Simulation summary

Formula	Space group	Theory	Mean atomic volume [Å3/atom]	experiment
SrAlBO₄	I4̄	r2SCAN	12.2	-
double perovskite Ba₂LuRuO₆	-	HSE06	14.1	volume = 14.15 Å³/atom (diffraction)
germanium dioxide	P6₃mc	r2SCAN	21.8	GeO2 (P42/mnm): volume = 9.26 Å³/atom (diffraction)
Sm-Hg compound SmHg₃	Pm3̄m	r2SCAN	24.7	-
hafnium tin sulfide (Hf₅Sn₂S₁₂)	C2/m	r²SCAN+rVV10	23.5	-
potassium sodium oxide (KNaO)	P4/nmm	HSE06	16.4	-
Mn₇O₈(AsO₄)	P4̄m2	r2SCAN	11.4	-
rhodium oxyhydroxide	Pmn2₁	optB86b-vdW	8.3	-
calcium nickel phosphide (CaNi₂P₂)	I4/mmm	r²SCAN+rVV10	14.0	-
PbC₆ClF	P1	r²SCAN+rVV10	14.1	-
osmium gallium boride (Os₆GaB₃)	P6₃/mmc	r2SCAN	11.8	-
actinium nickel iron oxide (Ac₂NiFeO₆)	Fm3̄m	r2SCAN	12.2	-